Calculated properties

| compound | symmetry | system | functional | remark | result | lab value |
|---|---|---|---|---|---|---|
| Ag2 Cu1 Fr3 P2 | C2/m | - | PBEsol | - | transverse speed of sound in a polycrystal 1.074 km/s; elastic Debye temperature 114.9 K | - |
| ZnSiO3 | Pmma | - | rev-vdW-DF2 | - | volume 11.5 Å³/atom | ZnSiO3 (C2/c): volume 11.05 Å³/atom (diffraction) |
| C1 N6 O1 | Pnma | - | r2SCAN+D3(BJ) | - | onset of strong absorption (10 per μm) 4.053 eV; reflectance at 589 nm 11.13 %; refractive index at 589 nm 2.002; extinction coefficient at 589 nm 0.000; refractive index at 193 nm 1.980; extinction coefficient at 193 nm 0.413 | - |
| ilmenite cadmium metastannate | - | +1% [11-20] uniaxial strain | PBEsol | - | volume 13.0 Å³/atom | - |
| Ge2 O8 Si1 Sn1 | Cmmm | - | rigid-ion Morse (force field) | - | volume 9.7 Å³/atom | - |
| Fe3 Ru1 Ti4 | I4/mmm | external pressure of 2 GPa | r2SCAN | doubtful: the average over energy may be far from the value at the Fermi level itself, and can even change the other way | density of states within about 0.4 eV of the Fermi level 0.302 states/eV per atom | - |
| Al5 As3 Bi3 In1 | P3m1 | - | r2SCAN | - | volume 28.3 Å³/atom | - |
| Ce1 Pt1 Si1 | I41md | external pressure of 1.5 GPa | OFR2 | - | volume 20.1 Å³/atom | - |
| Mn1 Si1 Sn5 V2 | C2 | - | r2SCAN | - | computed band gap 0.00 eV | - |
| Ba1 Ir1 Pd1 Si2 | I-4m2 | - | PBEsol | - | formation energy -0.73 eV/atom | - |
| Ni3 Si2 Zr1 | C2/m | - | PET-OMat-S (machine-learned potential) | - | formation energy -0.75 eV/atom | - |
| BeCdZnSe3 | Imm2 | -3.6% uniaxial strain along [010], other dimensions held | HSE06 | - | computed smallest direct gap 2.371 eV; energy relative to the unstrained cell 10.81 meV/atom; uniaxial stress, positive in tension -4.135 GPa | - |
| C4 Nb4 Zr1 | I4/m | - | PET-MAD-S 1.6 (machine-learned potential) | - | formation energy -0.76 eV/atom | - |
| aluminium monoxide (AlO) | P41212 | - | DSH | - | computed smallest direct gap 5.155 eV | - |
| Ba1 Sb2 Zn1 | P4/nmm | +0.8% isotropic strain within the (001) plane | HSE12s | - | volume 30.7 Å³/atom | - |
| MgHg2SSe2 | P3m1 | - | vdW-DF-cx | - | density of states within about 0.2 eV of the Fermi level 0.344 states/eV per atom | - |
| H4 Mn1 N1 S6 Sb3 | R3 | in the H4MnAs3NS6 lattice | r2SCAN | - | largest spin moment on one atom 4.423 μB | - |
| Al3 Ga4 N7 | R3m | - | PBEsol | - | formation energy -0.66 eV/atom | - |
| TaCrPt6 | P-6m2 | - | MACE-MPA-0 (machine-learned potential) | - | bulk modulus 245 GPa | - |
| Mo3PtNi2 | Cmmm | - | SevenNet-0 (machine-learned potential) | doubtful: it relaxed to a cell whose proportions differ from the given one's by over 8% | bulk modulus 235 GPa | - |
| Li1 O6 Ru1 Sr2 | I4/m | - | r2SCAN | - | magnetic moment 0.10 μB/atom | - |
| double perovskite Sr2AlTaO6 | Fm-3m | - | r2SCAN0 | - | computed band gap 6.24 eV | - |
| Ag2 Al2 Ni1 Rh1 Ti2 | P-4m2 | - | HSE06 | - | density of states within about 0.4 eV of the Fermi level 0.482 states/eV per atom | - |
| F8 In1 Li2 Ni1 | Cmmm | external pressure of 6 GPa | r2SCAN | - | largest spin moment on one atom 0.892 μB | - |
| C4 Ge4 La1 | P-6m2 | - | HSEsol | - | density of states within about 0.2 eV of the Fermi level 0.306 states/eV per atom | - |
| S1 Se2 Zn3 | P3m1 | - | LDA | - | electron effective mass 0.11 m_e | - |
| In2 Se2 Sn1 Te2 | I-4m2 | - | HSE06 | doubtful: it includes the strain energy of another functional's geometry | formation energy -0.30 eV/atom | - |
| Ni5Au2Sn | I4/mmm | - | optB88-vdW | doubtful: it includes the strain energy of another functional's geometry | formation energy -0.03 eV/atom | - |
| Cd1 Ge1 K2 | Cmcm | external pressure of 2 GPa | MACE-MPA-0 (machine-learned potential) | - | volume 30.9 Å³/atom | - |
| montroydite (mercury(II) oxide) | - | -0.75% [100] uniaxial strain | rev-vdW-DF2 | without LO-TO splitting | highest zone-center phonon 548 cm-1 | - |
| O2 Pd1 Zn1 | R-3m | - | SCAN+rVV10 | - | computed band gap 0.00 eV | - |
| Al1 La1 Mg1 Y1 | P-43m | - | PBEsol | - | longitudinal speed of sound in a polycrystal 4.401 km/s; transverse speed of sound in a polycrystal 2.518 km/s; elastic Debye temperature 280.3 K | - |